Benchmark for C8H10O4 (P-1)

Volume. Calculations give 8.68 Å³/atom with r2SCAN+rVV10. Measurements give 8.81 Å³/atom (100 K, diffraction) and 9.64 Å³/atom (213 K, diffraction).